DFT results

1. NiSiO<sub>3</sub> in R-3, rhombohedral, uniaxial strain ∥ [0001]: -1.5%: DD-RSH-CAM largest single-site spin moment (m<sub>max</sub>) 1.838 μ_B
2. Sr<sub>2</sub>MnZnO<sub>2</sub>Se<sub>2</sub> in Cm, monoclinic, in the Sr<sub>2</sub>MnZnO<sub>2</sub>S<sub>2</sub> lattice: r2SCAN+rVV10 largest single-site spin moment (m<sub>max</sub>) 3.824 μ_B
3. Mn<sub>3</sub>HgTe<sub>4</sub> in P1, triclinic, uniaxial strain ∥ [010]: +3%: HSE12s largest single-site spin moment (m<sub>max</sub>) 4.727 μ_B, strain energy E<sub>s</sub> 4.643 meV atom⁻¹, tension-positive uniaxial stress 1.498 GPa
4. AcCuTeO<sub>6</sub> in P312, trigonal: PBEsol largest single-site spin moment (m<sub>max</sub>) 0.930 μ_B
5. NbAl<sub>2</sub>Mn<sub>3</sub> in P4/mmm, tetragonal, in the HfAl<sub>2</sub>Mn<sub>3</sub> lattice: LDA (VWN) (remark: doubtful: the result may owe much to the strain of another method's geometry) largest single-site spin moment (m<sub>max</sub>) 2.703 μ_B
6. NaLa<sub>2</sub>RuO<sub>6</sub> in C2/m, monoclinic: LDA (remark: not the ground state) largest single-site spin moment (m<sub>max</sub>) 1.882 μ_B [experimental value: NaLa2RuO6 (P21/c): ordered moment 1.87 μB (for Ru, at 4 K, by neutron diffraction, on a powder)]
7. Ba<sub>6</sub>CoNi<sub>2</sub>Ge<sub>3</sub> in Cm, monoclinic: BEEF-vdW (remark: doubtful) largest single-site spin moment (m<sub>max</sub>) 0.831 μ_B
8. SrInFeF6 in P3m1: HSE06 largest single-site spin moment (m<sub>max</sub>) 4.241 μ_B
9. LaOsH6 in R-3m, on the lattice of ThOsH6: HISS (remark: doubtful: the result may have an error that comes from the set-up or the analysis) largest single-site spin moment (m<sub>max</sub>) 0.447 μ_B
10. CsNdS<sub>2</sub> in P6<sub>3</sub>/mmc, hexagonal, under 2 GPa: r2SCAN largest single-site spin moment (m<sub>max</sub>) 3.002 μ_B
11. NbMoSeTe<sub>3</sub> in P3m1, trigonal, -1.5% isotropic strain within the (0001) plane: N12-SX largest single-site spin moment (m<sub>max</sub>) 0.326 μ_B
12. BaCu<sub>3</sub>O<sub>4</sub> in Cmmm, orthorhombic, +1% isotropic strain within the (010) plane: r2SCAN largest single-site spin moment (m<sub>max</sub>) 0.568 μ_B, strain energy E<sub>s</sub> 1.650 meV atom⁻¹, half-trace of the in-plane stress tensor (compression negative) 1.732 GPa